DFT results

With DFT-HSE06, we obtain for tellurium disulfide [No. 92] a theoretical smallest direct gap of 1.831 eV.
With HSEsol, we obtain for chalcopyrite cadmium tin diarsenide (ε_biax = -0.8% in the (110) plane) a theoretical smallest direct gap of 0.215 eV. As measured, unstrained CdSnAs2 (chalcopyrite, I-42d) has a band gap of 0.26 eV (298 K).
Calculations on ordered CdS0.2Te0.8 [No. 82] ([001], [110] shear strain component = +1.12%) with DFT-r2SCAN yield a theoretical smallest direct gap of 1.144 eV.
Calculations on Ba1 I1 O6 Rb1 Sr1 [No. 146] with GW (G0W0 from PBE) yield a theoretical smallest direct gap of 4.420 eV.
With QSGW, we obtain for Ba2 Bi1 Nb1 O6 [No. 12] (+1.6% [001] uniaxial strain) a theoretical smallest direct gap of 3.755 eV. In the lab, Ba2 Bi1 Nb1 O6 (double perovskite, R-3) shows a smallest direct gap of 3.24 eV (film, UV-vis transmission and reflection).
With DFT-HSE06, we obtain for Mg1 Se2 Te3 Zn4 [No. 160] (-1% [1-100] uniaxial strain) a theoretical smallest direct gap of 1.534 eV, a total energy per atom referenced to zero strain of 0.529 meV/atom and a uniaxial stress (tension positive) of -0.617 GPa.
Calculations on Ba1 O6 S1 Se1 [No. 146] (ε_biax = +0.8% in the (0001) plane) with HSE12s yield a theoretical smallest direct gap of 5.804 eV.
Calculations on Ge1 O4 Ti1 [No. 9] (ε_biax = +1% in the (100) plane) with evGW0@PBEsol (remark: doubtful: the step to a band edge, which was taken from another method's bands, may not hold here) yield a theoretical smallest direct gap of 7.246 eV.
With HISS+SOC, we obtain for Bi1 Te2 [No. 12] a theoretical smallest direct gap of 0.377 eV.
Calculations on hexagonal cadmium monosulfide (under 3 GPa) with DFT-HSE06 yield a theoretical smallest direct gap of 2.100 eV. Experiment gives CdS (wurtzite, P63mc) at ambient pressure a band gap of 2.45 eV (direct).
Calculations on stannite Cu2ZnSiTe4 (under 1.5 GPa) with LAK yield a theoretical smallest direct gap of 0.871 eV. Measurements on Cu2ZnSiTe4 (tetragonal, I-42m) at ambient pressure find a band gap of 1.47 eV.
With QSGW, we obtain for Be1 Cd1 O4 Zn2 [No. 121] a theoretical smallest direct gap of 3.975 eV.
Calculations on Cs2 Ge1 Hg1 Se4 [No. 121] (uniaxially strained by -3.6% along [110], zero transverse strain) with DFT-HSE06 yield a theoretical smallest direct gap of 2.539 eV.
With DFT (LDA), we obtain for Al1 Ga1 In2 P4 [No. 8] (-3.6% biaxial (100) strain at constant perpendicular cell length) a theoretical smallest direct gap of 1.272 eV.
Calculations on Ag4 Te4 Ti1 [No. 121] with TASK yield a theoretical smallest direct gap of 1.527 eV.
With HSE06+D3(BJ), we obtain for H1 Nb1 Te2 [No. 160] a theoretical smallest direct gap of 1.842 eV.